(H3O)(HF)F (P21/c): calculated and measured properties

Volume. Calculations give 7.57 Å³/atom with r2SCAN+rVV10. In the lab it is 8.41 Å³/atom (diffraction).